Simulation summary

crystal & theory & remark & top zone-centre optical mode [1/cm] & experiment \\
\hline
Si-II & MACE-MPA-0 (machine-learned potential) & without LO-TO splitting & 256 & Si (Fd-3m): highest zone-centre phonon = 520.9 cm⁻¹ (Raman) \\